{"formula": "GeSb2Se4", "sg": "R3m", "xc": "rev-vdW-DF2", "average volume per atom [Å3/atom]": 26.0}
{"formula": "Ge4H", "case": "nanosheet", "xc": "GGA-PBEsol", "electron affinity χ [eV]": 4.34}
{"formula": "SnHfSe4", "sg": "P-3m1", "case": "neutral Hf-site vacancy (V_Hf), 24-atom cell, chemical potentials of the pure elements", "xc": "GGA-PBE", "remark": "doubtful: it includes the strain energy of another functional's geometry", "formation energy [eV]": 6.70}
{"formula": "C16 Zr2Ni", "sg": "I4/mcm", "xc": "rVV10", "DOS within ~0.2 eV of EF [states/eV per atom]": 1.039}
{"formula": "ordered NbWS2.5Se1.5", "sg": "P3m1", "case": "vanadium atom occupying a W lattice site (next to 3 S and 3 Se), x_V = 25%", "xc": "DFT-LDA", "DOS within ~0.4 eV of EF [states/eV per atom]": 0.452, "spin polarization near the Fermi level [%]": -2.70, "net magnetic moment of the simulation cell (spin only) [μ_B]": 0.611, "largest single-site spin moment (m_max) [μ_B]": 0.546}
{"formula": "PdTe2", "sg": "Pa-3", "case": "(111) surface, 11.4 Å film", "xc": "GGA-PBEsol", "calculated VBM–CBM gap [eV]": 0.00, "measured": "bulk PdTe2 (P-3m1): band gap = 0 eV (a metal, no gap)"}
{"formula": "TiNiSi2", "sg": "Pmmn", "case": "(100) surface, 7.7 Å film", "xc": "DFT-LDA", "DOS within ~0.2 eV of EF [states/eV per atom]": 0.551}
{"formula": "Pd2TeS3", "sg": "Pc", "xc": "rev-vdW-DF2", "average volume per atom [Å3/atom]": 20.2}
{"formula": "nitratine (NaNO3)", "sg": "R-3c", "case": "Ge substituting for N, 1 in 6", "xc": "r2SCAN meta-GGA", "net magnetic moment of the simulation cell (spin only) [μ_B]": 1, "largest single-site spin moment (m_max) [μ_B]": 0.216}
{"formula": "Sn2HfSe6", "sg": "C2/m", "xc": "PBE+D3(BJ)", "average spacing between adjacent layers [Å]": 6.050}
{"formula": "ReMoS4", "sg": "C2/m", "case": "nanosheet, number of layers: 1", "xc": "PBE+D3(BJ)", "DOS within ~0.2 eV of EF [states/eV per atom]": 0.510}
{"formula": "ordered In0.25Al0.75As", "sg": "Cm", "case": "(010) facet, thickness t = 4.1 Å", "xc": "GGA-PBEsol", "average nearest-neighbor distance ⟨dNN⟩ [Å]": 2.429, "slab thickness d between the centres of the outermost atoms [Å]": 2.698, "minimum distance between any two atoms [Å]": 2.399}
{"formula": "body-centered cubic elemental tantalum", "case": "(110) facet, thickness t = 4.6 Å", "xc": "DFT-LDA", "remark": "doubtful: it includes the strain energy of another functional's geometry", "surface energy γ [J/m^2]": 2.78, "measured": "Ta (bcc, Im-3m): mean surface energy = 2.9 J/m² (value for 0 K)"}
{"formula": "ordered Mg0.25Zn0.75O", "sg": "Pm-3m", "case": "neutral Zn-site vacancy (V_Zn), periodic cell with 32 atoms", "xc": "GGA-PBEsol", "calculated ε(lowest unoccupied) − ε(highest occupied) [eV]": 0.000}
{"formula": "rutile vanadium(IV) oxide", "xc": "GGA-PBEsol", "DOS within ~0.2 eV of EF [states/eV per atom]": 0.502, "spin polarization near the Fermi level [%]": 82.17, "largest single-site spin moment (m_max) [μ_B]": 0.794}
{"formula": "BiFe2Ta2Sb", "sg": "P-4m2", "xc": "r2SCAN meta-GGA", "electron effective mass m* [m₀]": 0.38}
{"formula": "δ-Al3Pd2", "case": "(0001) facet, thickness t = 15.7 Å", "xc": "DFT-LDA", "remark": "doubtful: it includes the strain energy of another functional's geometry", "surface energy γ [J/m^2]": 1.67}
{"formula": "CuLa3GeSe7", "sg": "P63", "case": "neutral Se-site vacancy (V_Se) (site 3 of 3), periodic cell with 24 atoms", "xc": "HSE06 hybrid DFT", "remark": "doubtful: the step to a band edge, which was taken from another method's bands, may not hold here", "calculated largest gap near EF [eV]": 2.063, "calculated ε(lowest unoccupied) − ε(highest occupied) [eV]": 2.063, "measured": "undoped CuLa3GeSe7 (hexagonal, P63): band gap = 2.0 eV (approximate value)"}
{"formula": "tungsten(IV) sulfide (WS2)", "sg": "P63/mmc", "xc": "HSE06 hybrid DFT", "calculated largest gap near EF [eV]": 1.429, "calculated ε(lowest unoccupied) − ε(highest occupied) [eV]": 1.429, "measured": "band gap = 1.35 eV (indirect)"}
{"formula": "NiPtSi", "sg": "P3m1", "case": "(11-20) facet, thickness t = 7.8 Å", "xc": "GGA-PBE", "surface energy γ [J/m^2]": 1.67}
{"formula": "B20 nickel monosilicide", "case": "(110) facet, thickness t = 9.5 Å", "xc": "RPBE", "DOS within ~0.2 eV of EF [states/eV per atom]": 0.408}
{"formula": "MgCl2", "sg": "P42/mnm", "case": "neutral Mg interstitial, under -1% of biaxial strain in the (001) plane, 24-atom cell, Mg-rich", "xc": "PET-OMat-S (machine-learned potential)", "formation energy [eV]": 3.14}
{"formula": "MoRe3S4Te4", "sg": "R3m", "case": "As substituting for Te (next to 3 Re), 1 in 8", "xc": "GGA-PBE", "ΔE_sub [eV]": 0.40}
{"formula": "WGeSi", "sg": "C2/m", "case": "(100) facet, thickness t = 16.0 Å", "xc": "r2SCAN meta-GGA", "DOS within ~0.2 eV of EF [states/eV per atom]": 0.372}